Simulation summary

| formula | space group | system | measured | theory | remark | result |
|---|---|---|---|---|---|---|
| geikielite (magnesium titanate) | - | -3% uniaxial strain parallel to [0001] | - | DFT (PBEsol) | - | strain energy per atom 7.052 meV/atom; uniaxial stress (tension positive) -7.070 GPa |
| SnAg2MgSe4 | P-42m | -1.5% uniaxial strain parallel to [001] | - | DFT (r2SCAN) | - | lattice parameter a 5.970 angstrom; lattice parameter c 6.131 angstrom; ρ 5.127 g/cc; ⟨dNN⟩ 2.587 angstrom; shortest Ag–neighbor distance in the first coordination shell 2.640 angstrom; first-shell Ag bond distance (max.) 2.640 angstrom |
| ZrSrN2 | R-3m | - | - | PET-OMAD-S (machine-learned potential) | - | C44 106.6 GPa; Poisson's ratio (Voigt–Reuss–Hill average) 0.200; vL (polycrystal) 7.122 km s⁻¹; polycrystalline transverse sound velocity 4.361 km s⁻¹; ΘD (elastic) 591.7 K |
| SrGa2 | P6/mmm | on the lattice of LaGa2 | - | DFT (PBEsol) | - | electron-phonon resistivity at 300 K 45.2 μΩ cm |
| Pb5SnS6 | P-3m1 | on the lattice of Pb5SnSe6 | - | hybrid DFT (HSE06) | - | computed Eg^dir 1.013 eV |
| ZnHg2Se3 | P3m1 | 8 GPa | - | SOGGA | without LO-TO splitting | top zone-centre optical mode 254 1/cm |
| RhSi2 | Fm-3m | - | - | DFT (r2SCAN) | - | cell volume per atom 15.0 Å³/atom |
| rock-salt TiN | Fm-3m | - | volume 9.51 Å³/atom (diffraction) | rSCAN | - | cell volume per atom 9.5 Å³/atom |
| AlK3P2 | Ibam | +0.8% (001) biaxial strain | unstrained AlK3P2 (P-1): volume 29.67 Å³/atom (diffraction) | PET-MAD-S 1.6 (machine-learned potential) | - | cell volume per atom 29.3 Å³/atom |
| Au2HfSc | Fm-3m | - | - | vdW-DF3-opt2 | - | near-Fermi-level density of states (DOS, window half-width ≈ 0.2 eV) 0.985 states/eV per atom; mean Fermi velocity ⟨vF⟩ 4.042 10⁵ m/s |
| Ga2GeTe | I-42d | 4 GPa | - | hybrid DFT (HSE06) | - | cell volume per atom 25.1 Å³/atom |
| Zn4LuMg2 | I4/mmm | - | - | hybrid DFT (HSE06) | doubtful: it includes the strain energy of another functional's geometry | ΔEf -0.17 eV/atom |